Simulation summary

Within GFN1-xTB (tight binding), SnSi3 (space group P-4m2) (+3% biaxial strain in the (001) plane, other dimensions held) (remark: without LO-TO splitting) is found to have a highest optical phonon frequency at Γ of 399 1/cm. cubic gadolinium mononitride (GdN) (space group Fm-3m) (+0.5% biaxial strain in the (110) plane) was studied in r²SCAN+D3(BJ), where its maximum site-projected spin moment equals 6.791 Bohr magnetons. In experiments on GdN (Fm-3m), the ordered moment is 7 μB (film, 79.4 nm, for Gd, SQUID saturation magnetisation).